Computed values

| compound | symmetry | system | method | remark | result | lab value |
|---|---|---|---|---|---|---|
| Cu6Zn | C2/m | - | PET-OMat-S (machine-learned potential) | - | lowest zone-centre optic mode frequency (negative when imaginary) 94.39 cm⁻¹ | - |
| Ag$_{3}$CuSn$_{2}$(010) surface | Immm, no. 71 | d$_{slab}$ = 4.2 Å | PBEsol | - | γ$_{surf}$ 0.8 J m-2 | - |
| MgZnO$_{2}$(11$\bar{2}$0) surface | P3m1, no. 156 | d$_{slab}$ = 6.5 Å | PET-OMat-S (machine-learned potential) | - | γ$_{surf}$ 1.1 J m-2 | - |
| IrAgCuAl$_{9}$ | P4mm, no. 99 | neutral V$_{\mathrm{Al}}$ (next to 8 Al and 4 Ir), supercell size: 24 atoms, reference: pure elements | PBE | doubtful: it includes the strain energy of another functional's geometry | defect formation enthalpy ΔH$_{f}$ 0.1 eV | - |
| WMo$_{3}$N$_{2}$(100) surface | Imm2, no. 44 | d$_{slab}$ = 4.2 Å | PBE | - | electron work function 3.9 eV | - |
| In$_{5}$GaTe$_{3}$Se$_{3}$ | Cm, no. 8 | isolated sheet, 2-layer stack | PBE0@PBE | doubtful | E$_{vac}$ − E$_{CBM}$ 3.7 eV | - |
| rock-salt YN(001) surface | Fm$\bar{3}$m, no. 225 | d$_{slab}$ = 12.3 Å | HSE06@PBE | - | theoretical bandgap 1.3 eV | bulk YN (Fm-3m): band gap 1.5 eV |
| SnSb$_{2}$Te$_{4}$ | R$\bar{3}$m, no. 166 | - | r2SCAN+rVV10 | - | unit-cell edge length a 4.337 Å; c-axis length 42.20 Å; ρ 6.324 g/cm^3; mean distance to the closest neighbouring atom 3.059 Å; average layer-to-layer distance 14.07 Å | a = 4.298, c = 41.43 Å (powder, synchrotron X-ray diffraction), density 6.493 g/cm³ (trigonal, calculated from lattice parameters) |
| W$_{2}$S$_{3}$Se | Pmm2, no. 25 | Bi$_{\mathrm{Se}}$, 1 out of 4 | SCAN | doubtful: the moment doesn't fit the electron count, so bands are partly filled on this k-mesh | theoretical maximum bandgap in the neighbourhood of the Fermi energy 0.613 eV; theoretical highest occupied to lowest unoccupied eigenvalue gap 0.000 eV | - |
| Ag$_{2}$Al$_{3}$ | C2/m, no. 12 | - | PBE | - | smallest interatomic separation 2.679 Å | - |
| MoPBr | - | neutral P vacancy in a sheet, 36-atom cell | r2SCAN | - | theoretical maximum bandgap in the neighbourhood of the Fermi energy 0.275 eV; theoretical highest occupied to lowest unoccupied eigenvalue gap 0.000 eV | - |
| AlNbN$_{2}$ | R$\bar{3}$m, no. 166 | neutral V$_{\mathrm{N}}$, supercell of 28 atoms | LDA | - | electronic DOS in a window of about ±0.4 eV centered on the Fermi energy 0.253 states/eV per atom | - |
| Cs$_{2}$Li$_{2}$BrCl$_{3}$ | P$\bar{4}$m2, no. 115 | - | PBE | doubtful: the cell and its end members may not have kept one structure | enthalpy of mixing ΔH$_{mix}$ from the P4/nmm end members CsLiBr$_{2}$ and CsLiCl$_{2}$ 8.036 meV per atom | - |
| SnGe$_{2}$Sb$_{6}$S$_{3}$Te$_{9}$ | Cm, no. 8 | neutral Sn$_{\mathrm{i}}$, supercell size: 42 atoms, reference: pure elements | r2SCAN | doubtful: it includes the strain energy of another functional's geometry | defect formation enthalpy ΔH$_{f}$ 1.9 eV | - |
| D022 TiAl$_{3}$ | - | neutral V$_{\mathrm{Ti}}$, supercell of 36 atoms | PBEsol | - | electronic DOS in a window of about ±0.4 eV centered on the Fermi energy 0.452 states/eV per atom | - |
| IrCuAl2 | Cmme | (110) surface, 8.7 Å film | r2SCAN+SOC | - | electron work function 4.8 eV | - |
| Zn$_{2}$SSe | P3m1, no. 156 | neutral V$_{\mathrm{Zn}}$ (next to 1 S and 3 Se), -3% biaxial strain in the (0001) plane, 36-atom supercell | PBE | - | mean outward relaxation of the nearest neighbours around the defect -0.193 Å; greatest distance moved by any host atom 0.239 Å | - |
| TiN | Immm, no. 71 | neutral O$_{\mathrm{i}}$, +1% biaxial (110) strain, 32-atom supercell, N-rich conditions | PBEsol | - | defect formation enthalpy ΔH$_{f}$ 2.1 eV | - |
| SnSi$_{2}$Ge$_{3}$ | P3m1, no. 156 | Bi$_{\mathrm{Si}}$ (site 2 of 2), 1 out of 8 | vdW-DF2 | doubtful: it includes the strain energy of another functional's geometry | substitution energy E$_{sub}$ 0.7 eV | - |
| InCl | Cmcm | (001) surface, 9.0 Å film | rSCAN | - | E$_{vac}$ − E$_{CBM}$ 3.3 eV | - |
| AuCr2GaO4 | C2/m | Rh substituting for Cr, under -1% of biaxial strain in the (001) plane (on the ordered crystal's own axes), 25% Rh | PBEsol | not the ground state | unit-cell edge length a 12.50 Å; b 2.898 Å; c-axis length 5.107 Å; ⟨d$_{NN}$⟩ (dopant site, 6-fold coordination) 2.018 Å; lattice volume change on a per-atom basis 1.015 % | - |
| BaTiSO2 | P4/mmm | - | PBEsol | - | volume 16 Å³/atom | - |
| wurtzite ZnTe(10$\bar{1}$0) surface | - | d$_{slab}$ = 14.8 Å | rev-vdW-DF2 | doubtful: it includes the strain energy of another functional's geometry | γ$_{surf}$ 0.4 J m-2 | ZnTe (F-43m): surface energy 0.56 J/m² ((110) face, fracture energy, fracture experiments) |
| PbFCl(11$\bar{2}$0) surface | P6$_{3}$/mmc, no. 194 | d$_{slab}$ = 8.5 Å | LDA | - | E$_{vac}$ − E$_{CBM}$ 3.0 eV | - |